Calculated properties

BaCa3Se4 (R-3m) by HSE06 hybrid DFT => computed smallest valence-to-conduction band separation at the same k-point 3.45 eV
WSeS (P-6m2) by HSE06 hybrid DFT => computed smallest valence-to-conduction band separation at the same k-point 1.24 eV [experiment: WSeS (alloy, P63/mmc): optical gap 1.77 eV (1 layer, micro-photoluminescence peak)]
Ga3GeSbAs2 (Pmn2_1) by HSE06 hybrid DFT => computed smallest valence-to-conduction band separation at the same k-point 0.51 eV
AlGeO3 (P-31m) by r²SCAN0 => computed smallest valence-to-conduction band separation at the same k-point 6.47 eV, volumetric mass density 4.29 g/cc, energy above the convex hull of competing phases 24 meV per atom
DyTaN2S (P3m1) by HSE06 hybrid DFT (remark: 4f levels left out) => computed smallest valence-to-conduction band separation at the same k-point 2.50 eV
Sr4Sb2Se (I-42d) by HSE06 hybrid DFT => computed smallest valence-to-conduction band separation at the same k-point 1.74 eV
Ga2GeO5 (Pnma) by HSE06 hybrid DFT => computed smallest valence-to-conduction band separation at the same k-point 4.43 eV
La4Ti3O12 (R32) by r²SCANh => computed smallest valence-to-conduction band separation at the same k-point 3.88 eV, computed band gap in the presence of spin-orbit coupling 3.81 eV, volumetric mass density 6.31 g/cc, energy above the convex hull of competing phases 17 meV per atom [experiment: La4Ti3O12 (R-3): optical gap 3.9 eV (at an unstated temperature, from a diffuse-reflectance Tauc plot, on a powder)]
BiCuSn3Te5 (P3m1) by r²SCANh => computed smallest valence-to-conduction band separation at the same k-point 0.43 eV, volumetric mass density 6.74 g/cc, energy above the convex hull of competing phases 26 meV per atom
AgAl3Sb2Te2 (P-4m2) by r²SCAN+rVV10 => computed smallest valence-to-conduction band separation at the same k-point 1.26 eV
SOF2 (Cm) by HSE06+D3 => computed smallest valence-to-conduction band separation at the same k-point 7.47 eV, volumetric mass density 1.99 g/cc, energy above the convex hull of competing phases 14 meV per atom
VS (P6_3/mmc) by HSE06 hybrid DFT => computed smallest valence-to-conduction band separation at the same k-point 2.71 eV
GaS (R-3m) by HSE06+D3 => computed smallest valence-to-conduction band separation at the same k-point 2.58 eV, volumetric mass density 4.04 g/cc, energy above the convex hull of competing phases 6 meV per atom [experiment: GaS (3-layer polytype, R-3m): band gap 2.55 eV (film, room-temperature photoluminescence); GaS (P63/mmc): density 3.86 g/cm³ (298 K)]
ZnTiO3 (P2_1/c) by r²SCANh => computed smallest valence-to-conduction band separation at the same k-point 4.22 eV, volumetric mass density 5.32 g/cc, energy above the convex hull of competing phases 47 meV per atom [experiment: ZnTiO3 (R-3): band gap 3.1 eV, density 5.12 g/cm³ (298 K)]
Er2O2S (P-3m1) by HSE06 hybrid DFT (remark: 4f levels left out) => computed smallest valence-to-conduction band separation at the same k-point 4.29 eV
AlSi3O2N4H (Amm2) by HSE06 hybrid DFT => computed smallest valence-to-conduction band separation at the same k-point 5.94 eV